We ran r2SCAN meta-GGA on orthorhombic Mg5Rh6V(010) surface in #65 (slab thickness = 19.4 Å) and found that its calculated VBM–CBM gap is 0.0 eV. We ran DFT (PBEsol) on monoclinic ordered Cd0.5Zn0.5S0.5Se0.5(010) surface in #6 (slab thickness = 10.1 Å) and found that its surface energy per unit area is 0.3 J m-2. We ran r2SCAN meta-GGA on the neutral copper vacancy in rhombohedral Al4CuIr2 in #166 (simulation box of 49 atoms) and found that its average outward displacement of the defect's nearest neighbors is -0.031 Å and its largest displacement of a host atom is 0.118 Å. We ran DFT (PBEsol) on trigonal PbS2Sn in #164 and found that its formation enthalpy is -0.5 eV per atom. We ran DFT (PBEsol) on cubic Na3NbSe4(001) surface in #217 (slab thickness = 18.4 Å) and found that its E_vac − E_VBM is 5.7 eV. We ran DFT (PBEsol) on sulfur-site bismuth (site 1 of 2) in monoclinic CdCu2S3SiTe in #8 (1/12 substitution) and found that its calculated energy of the lowest unoccupied state relative to the highest occupied state is 0.000 eV. We ran r2SCAN meta-GGA on yttrium-site manganese in 2H-CuO2Y (1/8 substitution) and found that its net magnetic moment of the simulation cell (spin only) is 4 μB and its highest spin moment of any atom is 3.942 μB. When the (0001) surface of Ag3ZnIn3 in P63/mmc (8.9 Å film) is calculated with r2SCAN meta-GGA, the work function is 4.2 eV. We ran DFT (PBEsol) on tetragonal PrB4 (praseodymium tetraboride) in #127 and found that its cell volume per atom is 10 Å³ per atom. We ran DFT (PBEsol) on the (010) surface of Li5ReN4 in Pmmn (10.0 Å film) and found that its average nearest-neighbor distance ⟨dNN⟩ is 1.911 Å, its extent of the slab's atomic coordinates along the surface normal is 9.566 Å and its smallest interatomic separation is 1.807 Å. We ran DFT (PBEsol) on a sheet of ZnSn3O4 (remark: doubtful) and found that its E_vac − E_VBM is 3.1 eV. When a neutral interstitial hydrogen atom in tetragonal AsNpS in #129 (24-atom cell, chemical potentials of the pure elements) is calculated with DFT-LDA (remark: doubtful: it includes the strain energy of another functional's geometry), the defect formation energy is 0.7 eV. When AgAlO2 in P63/mmc is calculated with DSH, the calculated widest DOS gap near the Fermi level EF is 3.491 eV and the calculated energy of the lowest unoccupied state relative to the highest occupied state is 3.491 eV. Experimentally, AgAlO2 (Pna21) has an optical gap of 2.8 eV (give or take 0.1, at an unstated temperature, by diffuse reflectance, on a powder). We ran DFT-LDA on cubic Ca3Cl3P in #221 and found that its Voigt–Reuss–Hill shear modulus is 31.46 GPa, its Hill-averaged Young's modulus is 77.91 GPa, its elastic stiffness constant C11 is 120.3 GPa, its elastic stiffness constant C12 is 14.22 GPa, its elastic stiffness constant C44 is 21.87 GPa and its Poisson's ratio νH in the Hill approximation is 0.238. When Be substituting for Li in ferroelectric LiTaO3 in R3c (1 in 8) is calculated with DD-r2SCANH, the calculated energy of the lowest unoccupied state relative to the highest occupied state is 0.000 eV. When zirconium-site titanium in monoclinic CaP4Y2Zr in #10 (1/4 substitution) is calculated with MS-B86bl (remark: doubtful: it includes the strain energy of another functional's geometry), the substitution energy is 1.3 eV. We ran GW (G0W0 from r2SCAN) on Ga substituting for In (site 2 of 2) in InAl2As3 in P1 (1 in 4) and found that its calculated widest DOS gap near the Fermi level EF is 1.878 eV and its calculated energy of the lowest unoccupied state relative to the highest occupied state is 1.878 eV. We ran rMS-RPBEl on the neutral selenium vacancy (site 1 of 3) in rhombohedral ordered In0.75Ga0.25Se0.75S0.25 in #160 (simulation box of 32 atoms) and found that its calculated widest DOS gap near the Fermi level EF is 0.498 eV and its calculated energy of the lowest unoccupied state relative to the highest occupied state is 0.498 eV. We ran WC on triclinic Ag5Al2 in #2 and found that its DOS near EF (about ±0.4 eV) is 0.276 states/eV per atom. We ran DFT (PBEsol) on antimony-site bismuth in monoclinic AgCsKSb in #11 (1/8 substitution) and found that its substitution energy is 0.3 eV. When a neutral native sulfur interstitial in tetragonal AsBaCuS4 in #82 (28-atom cell, chemical potentials of the pure elements) is calculated with SCAN+rVV10 (remark: doubtful: it includes the strain energy of another functional's geometry), the defect formation energy is -0.3 eV. We ran r2SCAN meta-GGA on selenium-site bromine in pyrite-type MgSe2 (1/16 substitution) and found that its net magnetic moment of the simulation cell (spin only) is 0.999 μB and its highest spin moment of any atom is 0.451 μB. When Li substituting for Pb in PbO in I4/m (1 in 12) is calculated with DFT (PBEsol) (remark: doubtful: it includes the strain energy of another functional's geometry), the substitution energy is -0.7 eV. We ran vdW-DF2 on CoIn8 in P31m and found that its DOS near EF (about ±0.4 eV) is 0.542 states/eV per atom.